At the LDA level, Ge₂SbGaTe₅ (P3m1, trigonal) shows an enthalpy of formation of -0.1 eV atom⁻¹.
At the SevenNet-l3i5 (machine-learned potential) level, YNi5 (P6/mmm) shows an enthalpy of formation of -0.3 eV atom⁻¹. As measured, YNi5 (P6/mmm) has a formation enthalpy of -204.6 kJ/mol (298 K, experimental value quoted from Pasturel et al.).
At the LAK level, ordered Ta₀.₂₅Nb₀.₇₅C (Pm3̄m, cubic) shows an enthalpy of formation of -0.6 eV atom⁻¹.
At the PBE level, TaNbN (P31m) (remark: doubtful: it includes the strain energy of another functional's geometry) shows an enthalpy of formation of -0.9 eV atom⁻¹.
According to PBEsol, Al₇Ni₆Ru (P4/mmm, tetragonal) (remark: doubtful: it includes the strain energy of another functional's geometry) has an enthalpy of formation of -0.7 eV atom⁻¹.
At the vdW-DF-C09 level, α-SnO (P4/nmm) shows an enthalpy of formation of -1.4 eV atom⁻¹. As measured, SnO (P4/nmm) has a formation enthalpy of -69.1 kcal/mol (298 K).
At the PBE level, Al₆As₅Sb (P3m1, trigonal) shows an enthalpy of formation of -0.4 eV atom⁻¹.
At the r²SCAN level, Ca₄Se₃SO₁₂ (Pm, monoclinic) (remark: doubtful: it includes the strain energy of another functional's geometry) shows an enthalpy of formation of -2.1 eV atom⁻¹.
At the PBEsol level, BaSi (Cmcm, orthorhombic) shows an enthalpy of formation of -0.5 eV atom⁻¹. Measurements on it find a formation enthalpy of -100.2 kJ/mol, or -0.5193 eV/atom (powder, Knudsen effusion vapour pressures).
At the PBE level, ScInN2 (C2/m) (remark: doubtful: it includes the strain energy of another functional's geometry) shows an enthalpy of formation of -0.8 eV atom⁻¹.
According to SevenNet-0 (machine-learned potential), B2 RhFe (Pm3̄m, cubic) has an enthalpy of formation of -0.1 eV atom⁻¹.
According to PET-OMat-S+D3(BJ) (machine-learned potential), a two-dimensional (2D) nanosheet of GeCrTe₃ (R3̄, rhombohedral) (1 monolayer) has an enthalpy of formation of -0.1 eV atom⁻¹.